Relaxed structures from a DFT study of Te on Se's site in Sb2Se3 (Pnma)

They can include metastable forms and reference structures, such as a clean host or a free molecule. Learned potentials proposed many of the starting structures, and made any amorphous part.

A periodic cell (Sb24Se35Te), relaxed in r2SCAN+rVV10:
60
Lattice="0 0 -11.609 0 -11.9659 0 -12.0115 0 0" pbc="T T T"
Sb -4.267 -8.961 -11.168
Sb -4.263 -4.973 -11.163
Sb -4.268 -0.989 -11.169
Se -10.491 -9.028 -10.989
Se -10.503 -5.04 -11.02
Se -10.499 -1.052 -10.974
Se -6.646 -8.976 -10.111
Se -6.651 -4.984 -10.099
Se -6.648 -0.997 -10.111
Sb -11.67 -11.004 -9.604
Sb -11.685 -7.014 -9.646
Sb -11.692 -3.043 -9.644
Se -3.464 -10.965 -9.364
Se -3.469 -6.974 -9.358
Se -3.472 -2.983 -9.355
Se -9.474 -10.99 -8.08
Se -9.491 -6.953 -8.122
Se -9.493 -3.066 -8.12
Sb -5.622 -10.939 -7.785
Sb -5.633 -6.948 -7.786
Sb -5.637 -2.966 -7.786
Se -0.618 -8.983 -7.292
Se -0.65 -4.991 -7.303
Se -0.62 -0.995 -7.297
Se -4.457 -8.937 -6.427
Se -4.468 -4.949 -6.424
Se -4.463 -0.964 -6.422
Sb -10.211 -8.953 -6.316
Sb -10.27 -5.012 -6.27
Sb -10.22 -1.083 -6.309
Sb -1.725 -6.959 -5.365
Sb -1.73 -2.969 -5.366
Sb -1.743 -10.948 -5.331
Se -7.527 -11.002 -5.193
Se -7.546 -7.017 -5.192
Se -7.554 -3.027 -5.193
Se -11.348 -6.992 -4.331
Se -11.346 -2.998 -4.345
Te -11.186 -10.978 -4.18
Sb -6.377 -9 -3.821
Sb -6.384 -5.014 -3.83
Sb -6.385 -1.03 -3.824
Se -2.518 -8.952 -3.553
Se -2.509 -4.971 -3.577
Se -2.512 -0.999 -3.549
Se -8.551 -4.992 -2.255
Se -8.546 -8.977 -2.25
Se -8.555 -1.006 -2.247
Sb -0.354 -4.96 -1.975
Sb -0.366 -8.915 -1.949
Sb -0.37 -1.003 -1.925
Se -5.379 -10.969 -1.501
Se -5.373 -6.975 -1.501
Se -5.379 -2.996 -1.499
Se -1.543 -10.929 -0.625
Se -1.584 -6.885 -0.612
Se -1.583 -3.009 -0.599
Sb -7.757 -10.979 -0.438
Sb -7.753 -6.984 -0.441
Sb -7.76 -3.011 -0.439

A periodic cell (Sb24Se35Te), relaxed in r2SCAN+rVV10:
60
Lattice="0 0 -11.609 0 -11.9659 0 -12.0115 0 0" pbc="T T T"
Sb -4.255 -8.957 -11.167
Sb -4.257 -4.974 -11.167
Sb -4.251 -0.99 -11.178
Se -10.517 -8.997 -11.014
Se -10.494 -5.03 -10.972
Se -10.513 -1.061 -11.013
Se -6.633 -8.974 -10.097
Se -6.64 -4.986 -10.108
Se -6.632 -0.993 -10.116
Sb -11.723 -11.003 -9.691
Sb -11.689 -7.009 -9.617
Sb -11.689 -3.026 -9.621
Se -3.446 -10.966 -9.372
Se -3.461 -6.97 -9.356
Se -3.466 -2.983 -9.36
Te -9.309 -10.98 -8.153
Se -9.513 -6.982 -8.052
Se -9.51 -3.025 -8.052
Sb -5.602 -10.937 -7.785
Sb -5.631 -6.951 -7.79
Sb -5.629 -2.962 -7.779
Se -0.62 -8.972 -7.282
Se -0.659 -4.983 -7.285
Se -0.611 -0.989 -7.285
Se -4.455 -8.929 -6.427
Se -4.467 -4.945 -6.421
Se -4.455 -0.971 -6.416
Sb -10.256 -8.956 -6.204
Sb -10.282 -5.013 -6.249
Sb -10.244 -1.07 -6.216
Sb -1.716 -10.945 -5.364
Sb -1.76 -6.962 -5.353
Sb -1.754 -2.963 -5.359
Se -7.514 -11.001 -5.171
Se -7.543 -7.021 -5.191
Se -7.55 -3.017 -5.182
Se -11.345 -10.971 -4.31
Se -11.395 -6.955 -4.288
Se -11.388 -3.015 -4.294
Sb -6.371 -8.996 -3.803
Sb -6.39 -5.017 -3.823
Sb -6.364 -1.029 -3.814
Se -2.516 -8.969 -3.563
Se -2.529 -4.963 -3.562
Se -2.516 -0.969 -3.565
Se -8.545 -8.981 -2.248
Se -8.556 -4.995 -2.247
Se -8.539 -1.004 -2.245
Sb -0.343 -8.928 -1.992
Sb -0.365 -4.948 -1.983
Sb -0.347 -0.967 -1.998
Se -5.374 -10.965 -1.495
Se -5.376 -6.976 -1.495
Se -5.371 -2.999 -1.499
Se -1.541 -10.923 -0.653
Se -1.556 -6.936 -0.638
Se -1.554 -2.939 -0.635
Sb -7.753 -10.996 -0.432
Sb -7.758 -6.997 -0.44
Sb -7.75 -3.013 -0.435

A periodic cell (Sb24Se35Te, charge +2), relaxed in r2SCAN+rVV10:
60
Lattice="0 0 -11.609 0 -11.9659 0 -12.0115 0 0" pbc="T T T"
Sb -4.21 -8.966 -11.243
Sb -4.237 -4.996 -11.196
Sb -4.256 -1.006 -11.201
Se -10.485 -1.116 -10.994
Se -10.517 -5.056 -10.871
Se -10.277 -9.437 -10.338
Se -6.622 -5.011 -10.153
Se -6.551 -9.003 -10.143
Se -6.603 -1.013 -10.085
Sb -0.117 -11.27 -10.014
Sb -11.769 -3.069 -9.72
Se -3.412 -10.963 -9.409
Se -3.419 -6.991 -9.393
Se -3.437 -3.021 -9.39
Sb -11.751 -6.952 -9.291
Te -9.187 -10.622 -8.19
Se -9.579 -2.953 -8.057
Se -9.479 -6.919 -7.97
Sb -5.576 -10.955 -7.853
Sb -5.577 -6.962 -7.8
Sb -5.604 -2.987 -7.832
Se -0.645 -5.029 -7.335
Se -0.629 -8.927 -7.2
Se -0.774 -0.958 -7.241
Se -4.466 -8.954 -6.394
Se -4.447 -4.977 -6.413
Se -4.477 -1.004 -6.43
Sb -10.231 -4.881 -6.304
Sb -10.417 -1.047 -6.218
Sb -10.27 -8.852 -6.085
Sb -1.789 -10.904 -5.393
Se -7.647 -11.041 -5.277
Sb -1.798 -6.884 -5.323
Sb -1.853 -2.863 -5.301
Se -7.559 -7.012 -5.199
Se -7.575 -3.07 -5.214
Se -11.375 -2.909 -4.399
Se -11.426 -10.939 -4.281
Se -11.428 -6.888 -4.198
Sb -6.45 -9.039 -3.898
Sb -6.459 -1.055 -3.864
Sb -6.37 -5.022 -3.832
Se -2.502 -8.931 -3.502
Se -2.457 -4.902 -3.483
Se -2.521 -0.94 -3.514
Se -8.591 -1.023 -2.256
Se -8.599 -9.017 -2.233
Sb -0.232 -8.811 -2.226
Se -8.547 -5.014 -2.239
Sb -0.265 -1.011 -2.059
Sb -0.288 -4.952 -1.868
Se -5.321 -10.997 -1.547
Se -5.374 -7.016 -1.546
Se -5.363 -2.99 -1.549
Se -1.443 -10.94 -0.713
Se -1.398 -6.965 -0.6
Se -1.523 -2.93 -0.607
Sb -7.691 -10.998 -0.485
Sb -7.733 -7.002 -0.466
Sb -7.728 -3.036 -0.463

A periodic cell (Sb24Se35Te, charge +1, atomic moments summing to 0.7 μB), relaxed in r2SCAN+rVV10:
60
Lattice="0 0 -11.609 0 -11.9659 0 -12.0115 0 0" pbc="T T T"
Sb -4.248 -8.951 -11.163
Sb -4.266 -4.975 -11.153
Sb -4.253 -0.988 -11.167
Se -10.507 -8.986 -10.99
Se -10.489 -5.016 -10.955
Se -10.483 -1.018 -10.967
Se -6.622 -8.975 -10.098
Se -6.643 -4.983 -10.096
Se -6.626 -0.982 -10.1
Sb -11.769 -10.973 -9.71
Sb -11.718 -6.992 -9.631
Sb -11.7 -3.011 -9.621
Se -3.419 -10.961 -9.37
Se -3.447 -6.968 -9.352
Se -3.451 -2.986 -9.358
Te -9.315 -10.979 -8.162
Se -9.532 -6.984 -8.06
Se -9.513 -3.017 -8.059
Sb -5.575 -10.933 -7.785
Sb -5.616 -6.948 -7.779
Sb -5.614 -2.957 -7.771
Se -0.661 -8.974 -7.3
Se -0.677 -4.981 -7.3
Se -0.641 -0.994 -7.298
Se -4.45 -8.923 -6.402
Se -4.465 -4.945 -6.403
Se -4.448 -0.965 -6.402
Sb -10.296 -4.997 -6.271
Sb -10.306 -8.924 -6.228
Sb -10.277 -1.063 -6.231
Sb -1.714 -10.956 -5.355
Sb -1.756 -6.97 -5.35
Sb -1.735 -2.976 -5.35
Se -7.52 -11.013 -5.2
Se -7.552 -7.027 -5.202
Se -7.551 -3.026 -5.201
Se -11.337 -10.975 -4.304
Se -11.371 -6.96 -4.293
Se -11.362 -3.017 -4.283
Sb -6.387 -9.004 -3.818
Sb -6.403 -5.021 -3.829
Sb -6.389 -1.033 -3.82
Se -2.502 -8.978 -3.554
Se -2.511 -4.978 -3.556
Se -2.496 -0.987 -3.548
Se -8.552 -8.978 -2.249
Se -8.562 -4.993 -2.241
Se -8.551 -1.001 -2.243
Sb -0.332 -8.952 -1.99
Sb -0.359 -4.971 -1.972
Sb -0.335 -0.993 -1.987
Se -5.363 -10.97 -1.51
Se -5.368 -6.98 -1.509
Se -5.372 -2.993 -1.499
Se -1.546 -10.944 -0.659
Se -1.557 -6.958 -0.643
Se -1.551 -2.957 -0.636
Sb -7.736 -10.982 -0.447
Sb -7.744 -6.993 -0.448
Sb -7.748 -3.008 -0.442

A periodic cell (Sb24Se35Te), relaxed in r2SCAN+rVV10:
60
Lattice="0 0 -11.609 0 -11.9659 0 -12.0115 0 0" pbc="T T T"
Sb -4.239 -8.964 -11.162
Sb -4.242 -0.982 -11.162
Sb -4.239 -4.975 -11.129
Se -10.497 -9.021 -10.99
Se -10.487 -5.031 -10.987
Se -10.5 -1.038 -10.986
Se -6.62 -8.983 -10.097
Se -6.618 -4.986 -10.069
Se -6.623 -0.992 -10.097
Sb -11.723 -11.003 -9.648
Sb -11.677 -7.017 -9.634
Sb -11.683 -3.03 -9.639
Se -3.404 -10.962 -9.384
Se -3.445 -6.98 -9.344
Se -3.45 -2.979 -9.343
Se -9.554 -10.986 -8.09
Se -9.51 -6.997 -8.066
Se -9.514 -3.011 -8.069
Sb -5.592 -10.935 -7.796
Sb -5.619 -6.948 -7.776
Sb -5.62 -2.965 -7.769
Se -0.692 -8.968 -7.314
Se -0.654 -4.984 -7.302
Se -0.697 -0.996 -7.321
Se -4.44 -8.929 -6.422
Se -4.454 -4.951 -6.412
Se -4.446 -0.966 -6.419
Sb -10.309 -9.004 -6.274
Sb -10.281 -5.014 -6.26
Sb -10.315 -1.028 -6.285
Sb -1.765 -10.948 -5.377
Sb -1.752 -6.958 -5.37
Sb -1.754 -2.979 -5.37
Te -7.635 -11.006 -5.243
Se -7.541 -7.001 -5.182
Se -7.541 -3.047 -5.177
Se -11.382 -10.972 -4.348
Se -11.37 -6.985 -4.335
Se -11.372 -2.995 -4.338
Sb -6.333 -8.916 -3.759
Sb -6.383 -5.018 -3.816
Sb -6.334 -1.114 -3.753
Se -2.509 -8.953 -3.566
Se -2.515 -4.97 -3.556
Se -2.511 -0.986 -3.567
Se -8.523 -8.966 -2.225
Se -8.544 -4.996 -2.227
Se -8.524 -1.024 -2.222
Sb -0.337 -8.937 -2.006
Sb -0.344 -4.95 -1.996
Sb -0.343 -0.966 -2.002
Se -5.364 -10.973 -1.497
Se -5.37 -6.97 -1.469
Se -5.372 -3.009 -1.467
Se -1.536 -10.924 -0.667
Se -1.529 -6.935 -0.644
Se -1.534 -2.946 -0.64
Sb -7.736 -10.991 -0.418
Sb -7.749 -6.998 -0.409
Sb -7.752 -3.021 -0.406

A periodic cell (Sb24Se35Te, charge +2), relaxed in r2SCAN+rVV10:
60
Lattice="0 0 -11.609 0 -11.9659 0 -12.0115 0 0" pbc="T T T"
Sb -4.191 -8.88 -11.254
Sb -4.251 -1.017 -11.148
Se -10.439 -9.005 -11.028
Se -10.464 -5.033 -11.004
Se -10.493 -1.054 -11.002
Sb -4.207 -4.963 -10.927
Se -6.595 -8.864 -10.206
Se -6.661 -0.974 -10.1
Se -6.68 -4.988 -10.015
Sb -11.632 -7.025 -9.658
Sb -11.675 -3.028 -9.652
Sb -11.631 -11 -9.642
Se -3.394 -10.966 -9.425
Se -3.458 -6.963 -9.289
Se -3.554 -2.885 -9.174
Sb -5.669 -10.628 -8.209
Se -9.485 -10.979 -8.092
Se -9.505 -3.015 -8.059
Se -9.492 -7.003 -8.043
Sb -5.901 -2.991 -7.834
Sb -5.686 -6.913 -7.683
Se -0.643 -0.992 -7.373
Se -0.619 -8.988 -7.29
Se -0.632 -4.99 -7.296
Se -4.413 -8.898 -6.53
Se -4.543 -4.878 -6.427
Sb -10.256 -8.967 -6.26
Sb -10.302 -1.029 -6.3
Se -5.047 -0.592 -6.318
Sb -10.275 -5.005 -6.22
Sb -1.751 -10.953 -5.353
Sb -1.728 -6.974 -5.41
Sb -1.762 -3.013 -5.388
Te -7.136 -11.315 -5.341
Se -7.462 -7.082 -5.172
Se -7.555 -3.071 -5.058
Se -11.403 -10.992 -4.285
Se -11.365 -6.989 -4.34
Se -11.398 -2.991 -4.349
Sb -6.309 -5.063 -3.903
Sb -6.101 -8.932 -3.724
Se -2.501 -8.962 -3.58
Se -2.514 -4.976 -3.591
Se -2.57 -1.006 -3.573
Sb -6.273 -1.358 -3.36
Se -8.435 -9.044 -2.381
Se -8.529 -5.003 -2.29
Se -8.559 -1.018 -2.155
Sb -0.337 -8.951 -1.985
Sb -0.381 -4.949 -1.976
Sb -0.424 -0.981 -2.003
Se -5.333 -10.977 -1.484
Se -5.3 -6.931 -1.497
Se -5.403 -3.107 -1.373
Se -1.544 -10.92 -0.649
Sb -7.776 -6.979 -0.611
Se -1.545 -6.945 -0.628
Se -1.592 -2.978 -0.604
Sb -7.735 -10.943 -0.416
Sb -7.811 -3.075 -0.336

A periodic cell (Sb24Se35Te, charge +2), relaxed in r2SCAN+rVV10 with forces of up to 0.16 eV/Å left:
60
Lattice="0 0 -11.609 0 -11.9659 0 -12.0115 0 0" pbc="T T T"
Sb -4.251 -8.895 -11.182
Sb -4.217 -0.943 -11.19
Sb -4.166 -4.902 -11.147
Se -10.403 -1.033 -11.079
Se -10.47 -8.973 -11.011
Se -10.46 -5.034 -11.031
Se -6.673 -4.839 -10.228
Se -6.597 -0.977 -10.098
Se -6.63 -8.939 -10.044
Sb -11.602 -11.005 -9.721
Sb -11.692 -6.988 -9.66
Sb -11.613 -3.003 -9.709
Se -3.478 -10.937 -9.333
Se -3.552 -6.902 -9.324
Se -3.442 -2.962 -9.339
Se -9.478 -10.976 -8.059
Sb -5.758 -10.857 -8.092
Se -9.526 -6.974 -8.067
Se -9.49 -2.993 -8.085
Sb -5.677 -2.99 -7.865
Sb -5.716 -6.943 -7.691
Se -0.685 -8.971 -7.368
Se -0.733 -0.98 -7.374
Se -0.652 -4.951 -7.33
Se -4.525 -0.968 -6.502
Se -4.636 -8.971 -6.438
Se -4.479 -4.946 -6.408
Sb -10.337 -8.948 -6.29
Sb -10.292 -4.999 -6.275
Sb -10.374 -1.024 -6.337
Sb -1.808 -10.914 -5.454
Sb -1.776 -6.924 -5.417
Sb -1.757 -2.965 -5.396
Se -7.541 -7.031 -5.111
Se -7.513 -3.085 -5.144
Te -7.884 -11.299 -4.66
Se -11.471 -10.95 -4.365
Se -11.403 -6.966 -4.369
Se -11.404 -2.974 -4.315
Sb -5.878 -1.271 -4.172
Sb -6.275 -5.062 -3.902
Sb -6.284 -8.907 -3.59
Se -2.57 -8.933 -3.61
Se -2.52 -4.971 -3.587
Se -2.538 -0.955 -3.606
Se -8.674 -0.558 -2.494
Se -8.477 -4.971 -2.255
Se -8.556 -8.86 -2.193
Sb -0.428 -8.935 -2.019
Sb -0.365 -4.95 -2.023
Sb -0.371 -0.947 -2.036
Se -5.362 -10.923 -1.456
Se -5.366 -6.989 -1.477
Se -5.221 -2.965 -1.522
Se -1.554 -10.92 -0.624
Se -1.566 -6.926 -0.634
Se -1.524 -2.953 -0.646
Sb -7.775 -10.875 -0.451
Sb -7.8 -6.884 -0.471
Sb -7.568 -3.062 -0.459

A periodic cell (Sb24Se35Te, charge +2), relaxed in r2SCAN+rVV10:
60
Lattice="0 0 -11.609 0 -11.9659 0 -12.0115 0 0" pbc="T T T"
Sb -4.251 -0.979 -11.175
Sb -4.195 -8.907 -11.15
Sb -4.163 -4.934 -11.062
Se -10.404 -8.998 -11.048
Se -10.445 -5.016 -11.007
Se -10.472 -1.042 -11.006
Se -6.702 -5.065 -10.207
Se -6.596 -8.915 -10.112
Se -6.645 -0.915 -10.078
Sb -11.615 -10.968 -9.698
Sb -11.617 -7.017 -9.675
Sb -11.664 -3.021 -9.652
Se -3.461 -10.921 -9.343
Se -3.458 -6.929 -9.307
Se -3.577 -2.976 -9.297
Se -9.498 -10.962 -8.049
Sb -5.698 -10.866 -8
Se -9.484 -6.977 -8.049
Se -9.523 -2.992 -8.047
Sb -5.672 -6.885 -7.728
Sb -5.768 -2.898 -7.612
Se -0.714 -8.96 -7.341
Se -0.652 -4.981 -7.301
Se -0.707 -0.976 -7.345
Se -4.467 -8.881 -6.469
Se -4.466 -4.878 -6.389
Se -4.661 -0.855 -6.402
Sb -10.355 -8.953 -6.298
Sb -10.359 -1.009 -6.273
Sb -10.292 -4.982 -6.249
Sb -1.808 -10.949 -5.427
Sb -1.751 -6.943 -5.374
Sb -1.777 -2.982 -5.389
Se -7.451 -6.915 -5.138
Se -7.528 -2.947 -5.114
Te -7.816 -10.769 -4.834
Se -11.466 -10.965 -4.352
Se -11.394 -6.976 -4.308
Se -11.409 -2.976 -4.33
Sb -5.983 -8.753 -3.898
Sb -6.285 -4.915 -3.829
Se -2.534 -8.95 -3.576
Se -2.521 -4.96 -3.56
Sb -6.277 -1.078 -3.561
Se -2.571 -0.979 -3.587
Se -8.501 -9.399 -2.694
Se -8.496 -4.939 -2.235
Se -8.537 -1.038 -2.161
Sb -0.378 -8.942 -1.987
Sb -0.362 -4.943 -2.001
Sb -0.421 -0.968 -2.02
Se -5.257 -6.933 -1.56
Se -5.311 -10.957 -1.486
Se -5.376 -2.944 -1.435
Se -1.56 -10.925 -0.616
Se -1.53 -6.928 -0.616
Se -1.564 -2.958 -0.622
Sb -7.693 -10.993 -0.423
Sb -7.586 -6.817 -0.425
Sb -7.799 -3.002 -0.412

A periodic cell (Sb48Se71Te), relaxed in r2SCAN+rVV10:
120
Lattice="0 11.9659 11.609 0 11.9659 -11.609 -12.0115 0 11.609" pbc="T T T"
Se -0.689 10.961 -7.317
Se -0.69 14.96 -7.316
Sb -1.753 8.967 -5.355
Sb -1.769 12.964 -5.366
Sb -6.364 10.968 -3.803
Se -2.533 6.976 -3.541
Se -2.533 10.964 -3.549
Se -2.533 14.959 -3.55
Se -8.528 10.969 -2.228
Sb -0.351 2.993 -1.985
Sb -0.355 6.982 -1.983
Sb -0.354 10.967 -1.993
Sb -0.353 14.953 -1.995
Sb -0.355 18.939 -1.985
Se -5.361 8.986 -1.471
Se -5.362 12.961 -1.482
Se -5.362 16.938 -1.47
Se -1.535 4.988 -0.625
Se -1.535 8.979 -0.624
Se -1.524 12.961 -0.631
Se -1.534 16.942 -0.626
Se -1.535 20.933 -0.623
Sb -7.741 8.976 -0.419
Sb -7.739 12.96 -0.416
Sb -4.252 6.994 0.466
Sb -4.244 10.987 0.459
Sb -4.244 14.945 0.456
Sb -4.251 18.939 0.466
Se -10.493 10.971 0.63
Se -6.628 7.005 1.536
Se -6.627 10.972 1.518
Se -6.626 14.954 1.518
Sb -11.708 12.962 1.972
Se -3.405 12.965 2.248
Se -3.466 4.991 2.27
Se -3.471 8.979 2.266
Se -3.472 16.948 2.265
Se -3.467 20.935 2.271
Se -9.486 8.972 3.548
Se -9.534 12.962 3.521
Se -9.486 16.948 3.549
Sb -5.645 4.995 3.829
Sb -5.632 8.989 3.845
Sb -5.604 12.968 3.811
Sb -5.632 16.948 3.846
Sb -5.646 20.941 3.828
Se -0.641 6.981 4.312
Se -0.637 10.968 4.32
Se -0.639 14.955 4.319
Se -0.642 18.941 4.312
Se -4.476 2.993 5.191
Se -4.46 6.976 5.191
Se -4.436 10.971 5.191
Se -4.438 14.958 5.193
Se -4.46 18.953 5.19
Se -4.476 22.934 5.19
Sb -10.311 10.962 5.334
Sb -10.314 14.95 5.337
Sb -10.269 6.977 5.361
Sb -10.268 18.938 5.361
Sb -1.753 4.992 6.252
Sb -1.74 8.975 6.254
Sb -1.741 12.964 6.257
Sb -1.741 16.952 6.255
Se -7.543 0.996 6.444
Se -7.549 4.97 6.442
Te -7.629 12.96 6.373
Se -7.548 20.949 6.441
Se -7.533 8.939 6.458
Se -7.533 16.979 6.458
Se -11.366 4.985 7.303
Se -11.375 8.975 7.293
Se -11.392 12.961 7.278
Se -11.376 16.948 7.295
Sb -6.363 2.981 7.808
Sb -6.365 6.94 7.807
Sb -6.364 18.972 7.805
Sb -6.318 10.872 7.858
Sb -6.316 15.038 7.857
Se -2.532 6.982 8.065
Se -2.524 10.964 8.062
Se -2.526 14.96 8.063
Se -8.53 2.986 9.38
Se -8.531 6.967 9.382
Se -8.5 10.929 9.4
Se -8.5 14.992 9.398
Se -8.529 18.953 9.381
Sb -0.352 10.964 9.627
Se -5.367 8.953 10.143
Se -5.358 12.962 10.126
Se -5.367 16.972 10.143
Se -1.547 12.962 10.97
Sb -7.743 4.972 11.191
Sb -7.745 8.942 11.213
Sb -7.734 12.959 11.189
Sb -7.745 16.971 11.213
Sb -4.255 10.962 12.068
Sb -4.257 14.972 12.067
Se -10.494 2.987 12.237
Se -10.478 6.982 12.24
Se -10.471 10.967 12.239
Se -10.472 14.954 12.238
Se -10.478 18.941 12.239
Se -6.627 6.952 13.145
Se -6.641 10.969 13.118
Se -6.641 14.955 13.12
Sb -11.663 4.988 13.595
Sb -11.653 8.977 13.603
Sb -11.651 12.96 13.602
Sb -11.652 16.947 13.6
Sb -11.664 20.935 13.594
Se -3.484 12.964 13.868
Se -9.48 8.972 15.167
Se -9.476 12.961 15.166
Se -9.48 16.948 15.167
Sb -5.652 12.967 15.44
Sb -10.264 10.965 16.976
Sb -10.267 14.95 16.976
Se -11.366 8.971 18.913
Se -11.367 12.96 18.916

A periodic cell (Sb48Se71Te, charge +2), relaxed in r2SCAN+rVV10:
120
Lattice="0 11.9659 11.609 0 11.9659 -11.609 -12.0115 0 11.609" pbc="T T T"
Se -0.708 10.977 -7.345
Se -0.642 14.974 -7.315
Sb -1.783 12.984 -5.381
Sb -1.757 8.975 -5.331
Sb -6.311 10.998 -3.825
Se -2.557 10.986 -3.554
Se -2.55 14.979 -3.567
Se -2.526 6.978 -3.538
Se -8.503 11 -2.239
Sb -0.368 3.008 -1.98
Sb -0.349 6.991 -1.989
Sb -0.366 10.987 -2.017
Sb -0.394 14.957 -1.991
Sb -0.359 18.945 -1.974
Se -5.333 9.02 -1.441
Se -5.334 12.999 -1.426
Se -5.337 16.898 -1.429
Se -1.519 5.002 -0.605
Se -1.515 8.981 -0.619
Se -1.545 12.969 -0.613
Se -1.554 16.957 -0.608
Se -1.525 20.948 -0.61
Sb -7.747 9.016 -0.46
Sb -7.749 12.957 -0.438
Sb -4.253 11.034 0.376
Sb -4.225 18.977 0.438
Sb -4.241 15.079 0.502
Sb -4.155 7.042 0.564
Se -10.467 10.977 0.623
Se -6.598 11.001 1.538
Se -6.575 7.017 1.554
Se -6.618 14.965 1.625
Sb -11.625 12.982 1.986
Se -3.437 4.986 2.283
Se -3.43 9.007 2.295
Se -3.469 12.974 2.304
Se -3.561 17.043 2.334
Se -3.491 20.953 2.265
Sb -5.752 13.095 3.521
Se -9.471 8.977 3.554
Se -9.451 12.964 3.582
Se -9.458 16.957 3.583
Sb -5.634 4.971 3.793
Sb -5.653 8.894 3.751
Sb -5.673 20.986 3.849
Sb -5.717 17.007 4.006
Se -0.613 7.002 4.308
Se -0.635 10.979 4.307
Se -0.65 14.956 4.294
Se -0.649 18.957 4.307
Se -4.447 10.927 5.105
Se -4.472 2.969 5.175
Se -4.457 6.954 5.187
Se -4.625 14.963 5.209
Se -4.464 19.023 5.246
Se -4.476 22.953 5.175
Sb -10.283 6.963 5.349
Sb -10.348 10.952 5.317
Sb -10.292 14.992 5.363
Sb -10.25 18.968 5.378
Sb -1.735 5.021 6.242
Sb -1.699 8.982 6.236
Sb -1.731 12.974 6.224
Sb -1.755 16.951 6.242
Se -7.544 0.989 6.426
Se -7.545 4.933 6.41
Se -7.486 8.863 6.48
Se -7.546 21.012 6.452
Se -7.492 17.013 6.552
Te -7.791 12.632 6.989
Se -11.381 4.989 7.288
Se -11.385 8.984 7.32
Se -11.436 12.967 7.303
Se -11.363 16.968 7.297
Sb -5.78 10.661 7.39
Sb -6.318 2.96 7.721
Sb -6.279 6.862 7.728
Sb -6.328 19.04 7.8
Se -2.519 6.992 8.056
Se -2.488 10.984 8.053
Se -2.541 14.967 8.055
Sb -6.234 15.128 8.134
Se -8.675 11.442 9.11
Se -8.513 2.948 9.312
Se -8.473 6.926 9.336
Se -8.516 19.018 9.392
Se -8.528 15.111 9.459
Sb -0.334 10.979 9.656
Se -5.268 8.951 10.134
Se -5.365 13.008 10.134
Se -5.369 17.011 10.108
Sb -7.809 4.963 11.025
Se -1.521 12.978 11.01
Sb -7.761 13.053 11.168
Sb -7.588 8.879 11.262
Sb -7.738 17.064 11.251
Sb -4.226 10.967 12.08
Sb -4.237 14.924 12.054
Se -10.45 3.007 12.236
Se -10.423 6.991 12.223
Se -10.403 10.982 12.181
Se -10.47 14.986 12.231
Se -10.481 18.944 12.24
Se -6.704 7.051 13.005
Se -6.637 10.964 13.082
Se -6.618 15.005 13.13
Sb -11.616 5.007 13.59
Sb -11.588 8.999 13.556
Sb -11.603 12.96 13.553
Sb -11.676 16.966 13.602
Sb -11.65 20.95 13.601
Se -3.48 12.972 13.873
Se -9.449 8.994 15.169
Se -9.463 12.97 15.159
Se -9.492 16.962 15.158
Sb -5.675 12.975 15.42
Sb -10.264 10.979 16.967
Sb -10.285 14.956 16.965
Se -11.344 8.987 18.93
Se -11.374 12.978 18.903

A periodic cell (Sb24Se35Te, charge +2), relaxed in r2SCAN+rVV10:
60
Lattice="0 0 -11.609 0 -11.9659 0 -12.0115 0 0" pbc="T T T"
Sb -4.255 -9.043 -11.213
Sb -4.246 -1.008 -11.189
Sb -4.138 -5.027 -11.042
Se -10.475 -5.008 -10.92
Se -10.446 -0.958 -10.876
Se -10.424 -9.085 -10.793
Se -6.62 -5.036 -10.253
Sb -0.037 -11 -10.068
Se -6.618 -8.998 -10.11
Se -6.62 -1.076 -10.1
Sb -11.689 -7.012 -9.584
Sb -11.693 -2.997 -9.619
Se -3.35 -11.008 -9.459
Se -3.436 -6.987 -9.354
Se -3.442 -3.068 -9.344
Se -9.508 -6.965 -8.008
Se -9.512 -2.978 -8.017
Sb -5.522 -10.984 -7.831
Sb -5.608 -7.003 -7.735
Sb -5.618 -2.993 -7.726
Se -9.188 -10.919 -7.644
Se -0.671 -4.961 -7.26
Se -0.68 -8.941 -7.228
Se -0.706 -0.964 -7.239
Se -4.376 -8.966 -6.474
Se -4.376 -1.039 -6.474
Se -4.451 -4.994 -6.38
Sb -10.262 -4.961 -6.312
Sb -10.351 -8.87 -6.118
Sb -10.379 -1.071 -6.131
Te -7.624 -11.046 -5.537
Sb -1.765 -10.917 -5.402
Sb -1.791 -6.902 -5.317
Sb -1.792 -2.938 -5.344
Se -7.52 -7.033 -5.183
Se -7.512 -3.093 -5.166
Se -11.417 -10.945 -4.271
Se -11.431 -6.914 -4.217
Se -11.43 -2.984 -4.232
Sb -6.335 -5.071 -3.832
Sb -6.444 -8.89 -3.643
Sb -6.465 -1.222 -3.623
Se -2.519 -8.945 -3.512
Se -2.529 -4.936 -3.484
Se -2.526 -0.956 -3.521
Se -8.562 -5.05 -2.263
Se -8.627 -9.072 -2.208
Se -8.639 -1.01 -2.199
Sb -0.297 -8.841 -2.115
Sb -0.303 -1.045 -2.109
Sb -0.365 -4.941 -1.917
Se -5.44 -7.125 -1.651
Se -5.442 -2.949 -1.67
Se -5.369 -11.017 -1.446
Se -1.512 -10.914 -0.723
Se -1.494 -6.953 -0.581
Se -1.5 -2.916 -0.575
Sb -7.785 -7.023 -0.457
Sb -7.782 -3.112 -0.45
Sb -7.727 -11.038 -0.304
